First-principles data

Crystal & Space group & System & lab value & Method & Remark & Result \\
\hline
FeMoPBi & Pm & - & - & PET-OMat-S (machine-learned potential) & without LO-TO splitting & maximum zone-center phonon frequency (no LO-TO splitting) 377 cm-1 \\
Rh$_{3}$Cu$_{4}$Al$_{5}$ & Cmm2 & - & - & PET-OMat-S (machine-learned potential) & - & formation energy per atom -0.23 eV atom⁻¹ \\
CuSe & P4/nmm & - & - & DFT-r2SCAN & - & density of electronic states g(E) within roughly 0.2 eV on either side of the Fermi level 0.676 states/eV per atom; mean magnitude of the group velocity on the Fermi surface 4.518 10⁵ m/s \\
SbGaSe$_{2}$Te & C2/m & +1% equibiaxial strain in (100) & - & PBE+D3(BJ) & doubtful & strain energy 1.127 meV atom⁻¹ \\
Lu$_{2}$InGaO$_{6}$ & P-3m1 & in the Sc$_{2}$InGaO$_{6}$ lattice & - & DFT-PBEsol & - & lowest optical-branch frequency at the BZ center (negative for an imaginary mode) -195.4 cm-1; mean clamped-ion dielectric constant 4.752; zero-frequency electronic refractive index (directional average) 2.180 \\
TiSi$_{3}$C$_{4}$ & P-4m2 & uniaxial [001] strain of +2.4%, laterally clamped & - & GFN1-xTB (tight binding) & - & strain energy 5.125 meV atom⁻¹; uniaxial stress (tension positive) 5.958 GPa \\
Zr$_{3}$C$_{2}$ & P6$_{3}$/mmc & - & - & vdW-DF-cx & - & density of electronic states g(E) within roughly 0.2 eV on either side of the Fermi level 0.216 states/eV per atom \\
HfWO5 & Pm & - & - & DFT-PBEsol & - & volume 13.6 A^3/atom \\
HfMoTi2O8 & Pmmm & - & - & revTPSS & - & largest local magnetic moment (spin contribution) 1.600 Bohr magnetons \\
ZnS & Fm-3m & in the AsS lattice & unstrained ZnS (zincblende, F-43m): band gap 3.7 eV (300 K) & DFT-PBEsol & - & calculated bandgap energy 0.00 eV \\
Zn$_{2}$SnGeO$_{6}$ & R3 & - & - & WC & doubtful: it includes the strain energy of another functional's geometry & formation energy per atom -1.59 eV atom⁻¹ \\
Pt$_{6}$PbSb & P4/mmm & +1.5% [110] uniaxial strain & - & DFT-PBEsol & - & density of electronic states g(E) within roughly 0.2 eV on either side of the Fermi level 0.581 states/eV per atom \\
CdZn$_{3}$Se$_{2}$Te$_{2}$ & P-4m2 & - & - & Stillinger-Weber (force field) & - & volume 26.7 A^3/atom \\
Fe$_{2}$Ni$_{5}$ & R-3m & +1.5% (11-20) biaxial strain, out-of-plane dimension fixed & - & EAM (force field) & - & strain energy 6.692 meV atom⁻¹; ⟨σ$_{∥}$⟩ (tension positive) 6.024 GPa \\
AuIn2 & Fm-3m & - & - & DFT-PBE & - & bulk modulus K 56 GPa \\
LaScAl$_{2}$O$_{6}$ & P4/nbm & - & - & DFT-PBEsol & - & density 5.471 g/cm^3; mean nearest-neighbour distance 1.951 Å; a 5.225 Å; c-axis length 7.422 Å; mean distance d$_{avg}$ of the 12 nearest atoms from the Sc site 2.575 Å \\
TaNbO5 & Pm & -2.25% uniaxial strain along [100] & - & GLLB-SC & doubtful & average electron effective mass 0.71 m_0 \\
Sb$_{2}$WO$_{6}$ & Aea2 & -2% equibiaxial strain in (001) & - & MACE-MPA-0+D3(BJ) (machine-learned potential) & doubtful: it relaxed to a cell whose proportions differ from the given one's by over 8% & strain energy 6.383 meV atom⁻¹; ⟨σ$_{∥}$⟩ (tension positive) -3.736 GPa \\
K$_{2}$Hg$_{3}$Pb$_{2}$S$_{8}$ & C2 & - & - & DFT-PBEsol & - & volume 28.4 A^3/atom \\
Ge$_{2}$SiN$_{4}$ & Pm & shear strain of +3.6% between the [001] and [010] directions & - & HSE06@PBE & - & calculated bandgap energy 4.38 eV \\
cubic Rb$_{2}$KFeF$_{6}$ & - & - & a = 8.869 Å (single crystal, 293 K, single-crystal X-ray diffraction) & DFT-PBEsol & - & density 3.636 g/cm^3; mean nearest-neighbour distance 2.234 Å; a 8.853 Å; mean distance d$_{avg}$ of the 6 nearest atoms from the Fe site 1.938 Å \\
SnCdS$_{2}$ & P4/mmm & - & - & r2SCAN+rVV10 & - & bulk modulus K 71 GPa \\
c-HfO$_{2}$ & - & - & HfO2 (phase not stated): smallest direct gap 5.9 eV & revPBE & - & calculated E$_{g}$ (direct) 4.074 eV \\
ZrSi$_{5}$N$_{8}$ & I-4 & in the GeSi$_{5}$N$_{8}$ lattice & - & B3LYP & - & calculated bandgap energy 5.38 eV \\
WO$_{3}$ & Pm-3m & +0.5% equibiaxial strain in (001) & - & PET-OMAD-S (machine-learned potential) & - & lowest optical-branch frequency at the BZ center (negative for an imaginary mode) -220.4 cm-1 \\
Cu$_{6}$SnSb & Pmm2 & - & - & BLYP & doubtful: it relaxed to a cell whose proportions differ from the given one's by over 8% & lowest optical-branch frequency at the BZ center (negative for an imaginary mode) 48.54 cm-1 \\
As$_{2}$Se$_{3}$ & C2/m & - & a = 13.37, b = 3.73, c = 9.31 Å (powder, diffraction, on the paper's own axes); As2Se3 (amorphous): density 4.6 g/cm³ & PBE+D3(BJ) & - & a 13.24 Å; unit cell dimension b 3.750 Å; c-axis length 9.275 Å; density 5.611 g/cm^3; mean nearest-neighbour distance 2.538 Å; lattice parameter β (conventional cell) 96.04 deg \\
TaWSSe$_{3}$ & P3m1 & - & - & PBE+D3(BJ) & - & a 3.323 Å; c-axis length 12.52 Å; density 8.793 g/cm^3; mean nearest-neighbour distance 2.522 Å; min. Se–1NN distance 2.543 Å; longest Se bond length in the first coordination shell 2.588 Å \\
LaMn$_{2}$Rh & Ama2 & - & - & DFT-PBE & - & largest local magnetic moment (spin contribution) 3.310 Bohr magnetons \\
BaCaHf$_{2}$O$_{6}$ & Fm-3m & - & - & PBEsol+U & - & G$_{H}$ 101.6 GPa; Hill-averaged Young's modulus 254.5 GPa; stiffness matrix element C11 358.7 GPa; stiffness matrix element C12 77.72 GPa; stiffness matrix element C44 81.58 GPa \\
Cd$_{5}$MgS$_{6}$ & Cm & - & - & DFT-PBE & - & m$_{h}$* (harmonic average over directions) 0.366 m_0 \\
Y2O2Te & I4/mmm & -1% biaxial strain in the (001) plane & - & DFT-r2SCAN & - & calculated E$_{g}$ (direct) 2.837 eV \\